First-principles data

| Compound | Symmetry | System | Functional | Remark | Theoretical band gap [eV] | lab value |
|---|---|---|---|---|---|---|
| Ag₃AuO₂ | R3̄m | - | HSEsol | - | 1.51 | - |
| LaGeAl | P63/mmc | - | DFT-HSE06 | - | 0.00 | LaGeAl (body-centred tetragonal, LaPtSi type, I41md): band gap 0 eV (metallic, no gap) |
| Pt₂Cu₂AsPS₄ | Cm | P = 12 GPa | DFT-r2SCAN | doubtful: the gap is so narrow that the bands may be crossed or inverted | 0.09 | - |
| PtAg₂In | I4̄m2 | - | DFT-r2SCAN | - | 0.00 | - |
| Zr₃Ta₂Al | Cmmm | - | AM05 | - | 0.00 | - |
| TiRh₃ | R3̄m | - | PBEsol+DMFT | - | 0.00 | TiRh3 (Pm-3m): band gap 0 eV (a metal, no gap) |
| ScSi₂TaO₈ | I4̄m2 | - | B1WC | - | 5.13 | - |
| In₃Ga₂P₄As | Imm2 | -1% isotropic strain within the (001) plane | DFT-HSE06 | - | 1.38 | - |
| FeMn₄ | I4/m | - | PBEsol+DMFT | not the ground state | 0.00 | - |
| MgCd3S4 | I-42m | - | GW (G0W0 from r2SCAN) | - | 2.98 | - |
| Zr₄N₂TeSe | P6̄m2 | - | N12 | - | 0.00 | - |
| SnO | Pmn2₁ | +1% isotropic strain within the (001) plane | DD-r2SCANH | - | 2.58 | unstrained SnO (P4/nmm): band gap 0.7 eV |
| CsO₃ | P2₁ | - | DFT-HSE06 | - | 0.00 | - |
| FeZr2 | I4/mcm | - | HISS | - | 0.00 | band gap 0 eV (C16, a metal, no gap) |
| Au₅In | P4/mmm | - | DFT-HSE06 | - | 0.00 | - |
| Al₃PAs₂ | I4̄m2 | +1% isotropic strain within the (001) plane | PBEsol+D3 | - | 1.22 | - |
| Au₂Ni₂AsP | P4mm | - | DFT-HSE06 | - | 0.00 | - |
| Na3WO3F3 | R3 | - | DFT-HSE06 | - | 6.27 | - |
| Al₇P₄As₂Sb | R3m | - | DFT-HSE06 | - | 0.64 | - |
| Ba₂La₂O₂S₃ | C2/m | - | MGGAC | - | 2.93 | - |
| rocksalt PbSe | Fm3̄m | +1% isotropic strain within the (110) plane | DD-r2SCANH+SOC | doubtful: the gap is so narrow that the bands may be crossed or inverted | 0.12 | unstrained PbSe (Fm-3m): band gap 0.27 eV (approximate) |
| Ta₂Fe | P3̄m1 | P = 2.5 GPa | PBEsol+DMFT | - | 0.00 | - |
| Sn3Ge3Se2Te4 | Cm | at 3 GPa | PBE0 | - | 0.77 | - |
| SeICl | P1 | - | HSE06+D3(BJ) | - | 1.75 | - |
| B₄P₂AsSb | P4̄m2 | uniaxial strain ε = -4.5% along [001] | optB88-vdW | - | 0.48 | - |
| Cd2HgBe2Se5 | R3m | on the lattice of Cd2HgBe2S5 | RS-DDH | - | 1.71 | - |
| Ba₂RuAlO₆ | Fm3̄m | - | optB88-vdW | not the ground state | 0.00 | - |
| Pb6CdSe7 | I4/mmm | - | DFT-HSE06 | - | 0.91 | - |
| L12 Pt₃Ni | Pm3̄m | - | r2SCAN+rVV10 | - | 0.00 | - |
| Rb₂BiIO₆ | Fm3̄m | - | evGW0@r2SCAN | - | 2.89 | - |
| 2H-BaNiO3 | P63/mmc | +1.5% biaxial strain in the (10-10) plane, other dimensions held | HSE12s | - | 3.50 | - |
| Cu2Sb-type MnAlGe | - | - | DFT-HSE06 | - | 0.00 | band gap 0 eV (metallic, no gap) |